First-principles data

W2MoS6 in Cm | r²SCAN+D3(BJ) | lattice parameter a: 12.49 Å | unit-cell edge length b: 3.170 Å | unit cell dimension c: 9.580 Å | ρ: 6.751 g/cm³ | avg. NN distance rNN: 2.400 Å | lattice angle β of the conventional cell: 121.7 °
lutetium aluminum silicide LuAl₂Si₂ in P-3m1 | PBEsol+D3 | average volume per atom: 19 Å³/atom
aluminum tantalum carbide Al₂TaC₃ in P-3m1, +2% biaxial strain in the (10-10) plane, other dimensions held | GGA-PBEsol | softest optical mode frequency at q = 0 (negative if unstable): 35.09 cm-1
intermetallic Pt₆SnPb₅ in R32 | HSE06 hybrid DFT (remark: without LO-TO splitting) | highest-frequency Γ mode without LO–TO splitting: 174 cm-1
CsLiSnBr4Cl2 in C2, -1% biaxial strain in the (001) plane | PET-MAD-S 1.6 (machine-learned potential) (remark: without LO-TO splitting) | highest-frequency Γ mode without LO–TO splitting: 293 cm-1
TaN (tantalum nitride) in P-62m, -1.6% biaxial strain in the (0001) plane | HSE06 hybrid DFT | density of electronic states g(E) within roughly 0.2 eV on either side of the Fermi level: 0.064 states/eV per atom | strain energy: 13.76 meV/atom | ⟨σ∥⟩ (tension positive): -12.42 GPa
cadmium telluride CdTe₅ in P2/m | PBEsol+SOC | calculated bandgap energy: 0.0 eV
AgZnSbO₄ in I-4, on the lattice of AgZnPO4 | GGA-PBEsol | calculated bandgap energy: 0.0 eV
barium strontium manganese oxide Ba₂SrMn₂O₈ in R-3m, -0.75% biaxial strain in the (0001) plane | MACE-MPA-0 (machine-learned potential) | average volume per atom: 15 Å³/atom
strontium lanthanum silver antimonide SrLaAg₂Sb₂ in P-3m1 | PET-MAD-S 1.6 (machine-learned potential) | compression modulus: 48 GPa
RuGa2 in I4/mmm | r2SCAN meta-GGA | formation energy per atom: -0.4 eV/atom; vs experiment: RuGa2 (Fddd): formation enthalpy = -123 kJ/mol (powder, high-temperature direct synthesis calorimetry)
SnF₂Cl₂ in P2/c, at 4.5 GPa | r²SCAN+D3(BJ) | softest optical mode frequency at q = 0 (negative if unstable): 75.65 cm-1